MS-PBEl gives the neutral V_Pd defect (next to 2 Au, 8 Pd and 2 Zn) in Pd₆AuZn in P4/mmm, no. 123 (simulation box of 32 atoms) a density of states within about 0.4 eV of the Fermi energy of 0.911 states/eV per atom.
SCAN0 gives the neutral Sb_Al defect in Ga₄AlSb₅ in I-4m2, no. 119 (simulation box of 50 atoms) (remark: doubtful) a calculated widest DOS gap near the Fermi level E_F of 0.784 eV and a calculated electronic gap between occupied and empty levels of 0.784 eV. Measurements on Al0.2Ga0.8Sb (alloy, F-43m) find a band gap of 0.94 eV (300 K, cast ingot, p-type 8.6e17 to 2.8e18 cm-3, optical).
PBEsol predicts that trigonal K₂SiH₆(11-20) surface (7.9 Å thick film) has a valence band maximum below the vacuum level of 3.70 eV.
vdW-DF-cx gives NiFe(100) surface in P4/nmm, no. 129 (7.3 Å thick film) a work function φ of 4.03 eV.
r²SCAN+D4 gives K₄AgCl₅(100) surface in I4, no. 79 (9.5 Å thick film) an E_vac − E_CBM of 1.78 eV.
r²SCAN predicts that Lu substituting for Ti in C54 TiSi2 in Fddd (1 in 12) has a density of states within about 0.4 eV of the Fermi energy of 0.366 states/eV per atom.
HISS+SOC gives the Lu_Bi defect in tetradymite-type Bi₂Se₂Te (x_Lu = 12.5%) a calculated widest DOS gap near the Fermi level E_F of 0.708 eV and a calculated electronic gap between occupied and empty levels of 0.708 eV. As measured, undoped Bi2Se2Te (alloy, R-3m) has a band gap of 0.25 eV (ARPES at 10-80 K).
r²SCAN predicts that the neutral V_Ga defect (site 2 of 3) in HfFe₆Ga₆ in Immm, no. 71 (simulation box of 26 atoms) has a density of states within about 0.4 eV of the Fermi energy of 0.527 states/eV per atom, a spin polarization near the Fermi level of -7.44 %, a net spin magnetisation per cell of 27.44 Bohr magnetons and a maximum site-projected spin moment of 2.594 Bohr magnetons.
HSE06 gives the neutral Ga_Al defect in EuGa₂Al₂ in I4/mmm, no. 139 (simulation box of 25 atoms) a density of states within about 0.4 eV of the Fermi energy of 0.266 states/eV per atom, a spin polarization near the Fermi level of 14.33 %, a net spin magnetisation per cell of 35.3 Bohr magnetons and a maximum site-projected spin moment of 6.970 Bohr magnetons.
HSE06 gives Ca₄La(11-20) surface in R-3m, no. 166 (5.7 Å thick film) a density of states within about 0.2 eV of the Fermi energy of 1.136 states/eV per atom.
PET-OMat-S (machine-learned potential) gives AgH3NBr in P21/m a volume of 15.8 Å³/atom. Experimentally, it has a volume of 13.75 Å³/atom (100 K, diffraction).
HSE06 predicts that the neutral V_Sn defect in Y₃NiGa₃Sn₂ in P31m, no. 157 (27-atom host supercell, chemical potentials taken from the elemental phases) (remark: doubtful: it includes the strain energy of another functional's geometry) has an energy of formation of 1.51 eV.
r²SCAN gives the neutral Te_Hg defect (site 3 of 3) in MgCd₃Hg₃Te₇ in Cm, no. 8 (42-atom host supercell, chemical potentials taken from the elemental phases) (remark: doubtful: it includes the strain energy of another functional's geometry) an energy of formation of 1.69 eV.
r²SCAN predicts that LiScPdGe(110) surface in F-43m, no. 216 (4.4 Å thick film) (remark: doubtful) has a work function φ of 3.10 eV.
MS0 gives MgCd₂HgSe₄ in Pmm2, no. 25 a calculated widest DOS gap near the Fermi level E_F of 0.837 eV and a calculated electronic gap between occupied and empty levels of 0.837 eV.
PBEsol predicts that the Bi_Se defect in GeSe₂ in I-42d, no. 122 (substitution level 1/32) has a net spin magnetisation per cell of 1 Bohr magnetons and a maximum site-projected spin moment of 0.274 Bohr magnetons.
r²SCAN+D3(BJ) predicts that a 2D form of InSbS₃ in C2/m, no. 12 (1 monolayer) has a cleavage energy of 0.28 J/m^2.
HSE06 gives Hf₃Mn₂Pd(110) surface in P4/mmm, no. 123 (6.7 Å thick film) a density of states within about 0.2 eV of the Fermi energy of 0.578 states/eV per atom, a spin polarization near the Fermi level of -25.31 % and a maximum site-projected spin moment of 3.738 Bohr magnetons.
LDA predicts that In₅GaAs₂Sb₄(100) surface in C2, no. 5 (20.1 Å thick film) has a work function φ of 4.63 eV.
PBEsol0 gives Rh substituting for Co in TaCoCuAl in F-43m (1 in 8) a calculated widest DOS gap near the Fermi level E_F of 0.953 eV and a calculated electronic gap between occupied and empty levels of 0.953 eV.
HSE06 predicts that LaZnSi(110) surface in I4₁md, no. 109 (7.5 Å thick film) has a density of states within about 0.2 eV of the Fermi energy of 0.427 states/eV per atom.
PBEsol+DMFT predicts that a neutral O vacancy (next to 2 Cr) in WCr2BiO8 in Cmmm (24-atom cell) has a largest lasting magnetic moment of any d shell in the paramagnetic regime of 2.897 Bohr magnetons and an instantaneous d-shell moment (maximum over sites) of 3.059 Bohr magnetons.
HSE06 gives TlInF₃ in C2/m, no. 12 a calculated band gap of 3.07 eV.
optB88-vdW gives In2GaBSb4 in Pm (remark: doubtful: it includes the strain energy of another functional's geometry) a ΔH_mix relative to InBSb₂ (P3m1) and InGaSb₂ (P3m1) of -0.659 meV per atom.
LDA+SOC gives the neutral V_Sn defect in Hf₂SnSb₃ in P-4m2, no. 115 (simulation box of 24 atoms) a density of states within about 0.4 eV of the Fermi energy of 0.381 states/eV per atom.
PBEsol predicts that Mg substituting for Li (site 1 of 2) in Li3IrO4 in P-1 (1 in 18) (remark: doubtful) has a net spin magnetisation per cell of 0.134 Bohr magnetons and a maximum site-projected spin moment of 0.742 Bohr magnetons.
LDA predicts that the Sn_Ga defect (site 2 of 3) in In₄Ga₃AlSb₈ in Cm, no. 8 (substitution level 1/6) (remark: doubtful: it includes the strain energy of another functional's geometry) has a substitution energy of 0.61 eV.
optB88-vdW predicts that Sr₂As in I4/mmm, no. 139 (remark: doubtful: it includes the strain energy of another functional's geometry) has a formation energy from the elements of -0.95 eV atom⁻¹.
HISS+SOC gives LaAlWO₆(11-20) surface in P312, no. 149 (10.1 Å thick film) a calculated band gap of 5.05 eV.
HSE06 gives the P_N defect (next to 4 Al) in WMoAl₂N₄ in P3m1, no. 156 (substitution level 1/16) a substitution energy of 5.04 eV.
r²SCAN+D4 gives O substituting for Se in Sb2Se2Te in R-3m (1 in 14) a calculated widest DOS gap near the Fermi level E_F of 0.678 eV and a calculated electronic gap between occupied and empty levels of 0.678 eV.
MEAM (force field) predicts that the (311) surface of PtCu3 in Pm-3m (6.6 Å film) has a γ_surf of 1.67 J/m^2.